{"formula": "trigonal Ga3Pt2", "sg": "P-3m1", "xc": "DFT (PBEsol)", "volume [Å³/atom]": 16.3, "measured": "volume = 15.95 Å³/atom (diffraction)"}
{"formula": "tetragonal In2N5Sc3", "sg": "I4/mmm", "xc": "PET-MAD-S 1.6 (machine-learned potential)", "volume [Å³/atom]": 11.9}